Calculations on trigonal Zn2SrSb2 (P-3m1) (8 GPa) with PBE yield a calculated band gap of 0.00 eV. In experiments on Zn2SrSb2 (P-3m1) at ambient pressure, the band gap is 0.27 eV (polycrystal, thermal gap from the Seebeck maximum).
With rSCAN, we obtain for monoclinic ordered GeS0.5Se0.25Te0.25 (Cm) (ε = +3% along [001], all other strain components zero) a calculated band gap of 0.38 eV.
With r2SCAN, we obtain for monoclinic NiTi3Si4 (Pm) (ε = +1.5% along [001], all other strain components zero) a calculated band gap of 0.00 eV.
With LDA, we obtain for monoclinic Cu2Ag3Cl5 (C2/m) a mean electron effective mass of 0.37 electron masses.
With PBEsol, we obtain for tetragonal Ag2KPS4 (I-42m) (6 GPa) (remark: without LO-TO splitting) a highest zone-center phonon frequency of 554 cm⁻¹.
Calculations on tetragonal Al2Pt (I4/mmm) (-2% biaxial strain parallel to (001)) with PW91 (remark: without LO-TO splitting) yield a highest zone-center phonon frequency of 425 cm⁻¹.
Calculations on monoclinic ordered Sc0.4In0.4Al0.2N (C2/m) (-0.75% uniaxial deformation along [010]) with r2SCAN yield a lattice constant a of 10.60 Å, a lattice constant b of 3.160 Å, a lattice constant c of 7.782 Å, a density of 6.113 g/cm³, a mean distance to the nearest neighbour of 2.181 Å and a shortest distance from In to its first shell of neighbours of 2.235 Å.
With PET-OMat-S (machine-learned potential), we obtain for rhombohedral ordered MgSn0.5Ge0.5O3 (R3) a shear modulus (Hill average) of 80.92 GPa, a Young's modulus (Hill average) of 205.2 GPa, an elastic constant C11 of 297.6 GPa, an elastic constant C12 of 118.5 GPa, an elastic constant C13 of 71.61 GPa and an elastic constant C33 of 231.2 GPa.